Calculated properties

Q: What does revPBE give for the (11-20) surface of Zn2STe (P3m1) (6.1 Å film)?
A: The CBM depth below vacuum is 3.14 eV.

Q: What does r²SCAN give for Sn₂SiGe₃ (Cmc2₁, #36)?
A: The formation energy from the elements is 0.05 eV atom⁻¹.

When BiOI (P4/nmm) is measured, the volume is 24.34 Å³/atom (295 K, diffraction).
Task: estimate the PBE+D3(BJ) result for matlockite-type BiOI.
Answer: cell volume per atom 24.3 Å³ per atom

Task: estimate the PW91 result for ZnCdMn₄S₈ (F-43m, #216).
Answer: electronic DOS in a window of about ±0.4 eV centered on the Fermi energy 0.676 states/eV per atom, spin polarisation in the vicinity of the Fermi level -53.17 % and max. atomic spin moment m_s 2.154 Bohr magnetons

Q: What does PBEsol give for the (100) surface of In2GaSb3 (I-4m2) (9.0 Å film)?
A: The calculated band-gap energy is 0.47 eV.

Task: estimate the PBE result for the (100) Zr₂Ti₂NbN₅ surface (C2/m, #12) (4.5-Å-thick slab).
Answer: electronic DOS in a window of about ±0.2 eV centered on the Fermi energy 0.565 states/eV per atom

Task: estimate the PBE+D3 result for SiGe₃O₈ (C2, #5) (remark: doubtful: it includes the strain energy of another functional's geometry).
Answer: energy of mixing ΔE_mix (reference states: SiO₂ and GeO₂, both in space group P41212) 4.683 meV/atom

Task: estimate the MACE-MPA-0 (machine-learned potential) result for a substitutional P impurity at the C site in Na₅C₃N₆ (Im-3m, #229) (1 of 6 replaced).
Answer: substitution energy E_sub 1.32 eV

Q: What does LDA give for a neutral Mo-on-Te antisite (site 3 of 3) in MoVSeTe3 (P3m1) (24-atom cell)?
A: The electronic DOS in a window of about ±0.4 eV centered on the Fermi energy is 0.616 states/eV per atom, the spin polarisation in the vicinity of the Fermi level is -9.87 % and the max. atomic spin moment m_s is 0.986 Bohr magnetons.

Task: estimate the PET-OMAD-S (machine-learned potential) result for Te substituting for S in TaWSSe3 (P3m1) (1 in 4) (remark: doubtful: it includes the strain energy of another functional's geometry).
Answer: substitution energy E_sub 1.40 eV

Q: What does MACE-MPA-0 (machine-learned potential) give for the (11-20) Hg₂STe surface (R3m, #160) (8.8-Å-thick slab)?
A: The γ_surf is 0.06 J/m2.

Q: What does vdW-DF-C09 give for a substitutional Hg impurity at the Al site in In₂AlN₃ (P3m1, #156) (1 of 4 replaced) (remark: doubtful: it includes the strain energy of another functional's geometry)?
A: The substitution energy E_sub is 4.57 eV.

Task: estimate the WC result for GaVC₂ (P6₃mc, #186).
Answer: directionally averaged hole effective mass (harmonic mean) 0.778 mₑ

Q: What does PBE give for the (110) PdSn₄ surface (Ccce, #68) (8.6-Å-thick slab) (remark: doubtful)?
A: The electronic DOS in a window of about ±0.2 eV centered on the Fermi energy is 0.465 states/eV per atom.

Q: What does PBE give for a substitutional In impurity at the Si site in WSiC₂ (P6₃mc, #186) (1 of 8 replaced)?
A: The a-axis length is 3.151 Å, the c-axis length is 11.28 Å, the average distance from the impurity site to the 4 nearest atoms is 2.203 Å and the atomic volume change ΔΩ/Ω_0 is 2.958 %.

Q: What does PBE+D3(BJ) give for HfSnS₂Se₂ (Pm, #6)?
A: The a-axis length is 5.933 Å, the lattice parameter b is 3.698 Å, the c-axis length is 6.507 Å, the mass density is 6.042 g/cm^3, the mean NN distance is 2.592 Å and the ∠(a, c) of the conventional cell is 91.39 deg.

Task: estimate the PBE result for Mo₆IrPt (Pm-3, #200).
Answer: electronic DOS in a window of about ±0.4 eV centered on the Fermi energy 1.099 states/eV per atom

Q: What does EAM (force field) give for ZrAl (P4/mmm, #123)?
A: The cell volume per atom is 20.9 Å³ per atom.

Task: estimate the PBE result for a neutral missing Ga atom in LiGaS₂ (R3m, #160) (28-atom host supercell, chemical potentials taken from the elemental phases).
Answer: E_f 4.32 eV

Task: estimate the PET-MAD-S 1.6 (machine-learned potential) result for a neutral native Sn interstitial in AuSn₂ (Fm-3m, #225) (Sn-rich limit, 24-atom supercell).
Answer: E_f 2.22 eV

Q: What does PBEsol give for the (100) GeTiO₄ surface (Cmmm, #65) (9.6-Å-thick slab)?
A: The γ_surf is 0.76 J/m2.

Task: estimate the PBE result for C54 TiSi₂.
Answer: electronic DOS in a window of about ±0.2 eV centered on the Fermi energy 0.364 states/eV per atom

Task: estimate the r²SCAN result for the (11-20) SnSi₃ surface (P3m1, #156) (10.0 Å film with H-terminated surfaces).
Answer: surface energy γ relative to the bulk crystal and gas-phase H₂ 0.093 J/m2

Q: What does HSE06 give for In₂AlPSb₂ (Imm2, #44)?
A: The calculated direct gap E_g,dir is 0.875 eV.

Task: estimate the rVV10 result for Sb₄Se₃Te₃ (C2/m, #12).
Answer: calculated energy gap between occupied and unoccupied states 0.022 eV

Task: estimate the rSCAN result for HgZnSeTe (P3m1) (remark: doubtful: the gap is so narrow that the bands may be inverted).
Answer: directionally averaged hole effective mass (harmonic mean) 0.103 mₑ

Q: What does RPBE+D3 give for InGaSe₂ (C2/m, #12)?
A: The electron band mass is 0.19 mₑ.

Q: What does PBE give for the (010) In₄NPAs₂ surface (Cm, #8) (4.1-Å-thick slab)?
A: The calculated band-gap energy is 1.60 eV.

Task: estimate the PBE result for the (010) SnGe₂N₄ surface (P2₁/m, #11) (4.8-Å-thick slab).
Answer: mean NN distance 1.858 Å, film thickness (nucleus to nucleus) 3.960 Å and minimum nearest-neighbour distance 1.762 Å

Q: What does PBEsol give for the (010) Ga₂AsP surface (Cm, #8) (5.9-Å-thick slab)?
A: The valence band maximum below the vacuum level is 5.49 eV.

Task: estimate the LDA result for a 2D form of SnHfO₃ (R-3, #148) (2-layer slab).
Answer: calculated direct gap E_g,dir 3.341 eV

Q: What does LDA give for a substitutional W impurity at the Mo site in MoNbTe₄ (P-6m2, #187) (1 of 4 replaced) (remark: doubtful: it includes the strain energy of another functional's geometry)?
A: The substitution energy E_sub is 0.57 eV.